Computed values

PET-OMat-S (machine-learned potential) run on half-Heusler ZrNiGe (remark: doubtful) finished: average lattice thermal conductivity at room temperature = 18.62 W/(m K), directionally averaged lattice thermal conductivity at room temperature without isotope scattering = 21.55 W/(m K)
PET-OMAD-S (machine-learned potential) run on trigonal C2 Pd1 Rb2 [P-3m1, No. 164] finished: atomic volume = 25.8 Å3/atom [measured: volume 26.30 Å³/atom (diffraction)]
r²SCAN run on trigonal Si1 Sn1 [P3m1, No. 156] finished: calculated direct band gap = 0.770 eV
PBEsol run on cadmium(II) telluride, at a pressure of 4 GPa finished: stiffness matrix element C44 = 17.62 GPa, Poisson's ratio ν_H in the Hill approximation = 0.406, longitudinal wave speed c_L in a polycrystal = 3.464 km/s, speed of sound (shear waves, polycrystal) = 1.378 km/s, Debye temperature from elastic wave velocities = 147.1 K [measured: CdTe (F-43m) at ambient pressure: C44 20.2 GPa (300 K), Poisson's ratio 0.4; CdTe (zincblende, F-43m) at ambient pressure: longitudinal speed of sound 3.4 km/s (300 K), transverse speed of sound 1.7 km/s (300 K), Debye temperature 160 K (calorimetric, low-temperature limit)]
PBEsol run on AlB2-type TaB2 [P6/mmm] finished: ρ × λ (directional average) = 5.703 10⁻¹⁶ Ω m², product of resistivity and electron mean free path in the ab plane = 5.777 10⁻¹⁶ Ω m², ρλ figure of merit for c-axis transport = 5.560 10⁻¹⁶ Ω m², Poisson's ratio ν_H in the Hill approximation = 0.224, longitudinal wave speed c_L in a polycrystal = 6.989 km/s, speed of sound (shear waves, polycrystal) = 4.168 km/s
r²SCAN run on L11 PtCu [R-3m, No. 166] finished: average DOS within approximately ±0.2 eV of the Fermi level = 0.389 states/eV per atom, Fermi velocity averaged over the Fermi surface = 7.976 10⁵ m/s, isotropically averaged Drude plasma energy = 7.218 eV, ab-plane unscreened plasma frequency = 8.089 eV, bare c-axis plasma frequency ω_p,c = 5.045 eV, ρ × λ (directional average) = 8.099 10⁻¹⁶ Ω m²
PBEsol run on delafossite LaCuO2 [R-3m] finished: lattice parameter a = 3.819 angstrom, unit-cell parameter c = 16.81 angstrom, ρ = 5.502 g/cm3, mean nearest-neighbour distance = 1.952 angstrom [measured: a = 3.833, c = 17.092 Å (delafossite)]
PBE run on InAlN2 [P3m1], -1.6% biaxial strain in the (0001) plane finished: calculated direct band gap = 0.825 eV [measured: Al0.5In0.5N (alloy, wurtzite, P63mc): optical gap 2.56 eV (film, sputtered on sapphire, degenerate n-type 10^20-10^21 cm-3, Burstein-Moss shifted)]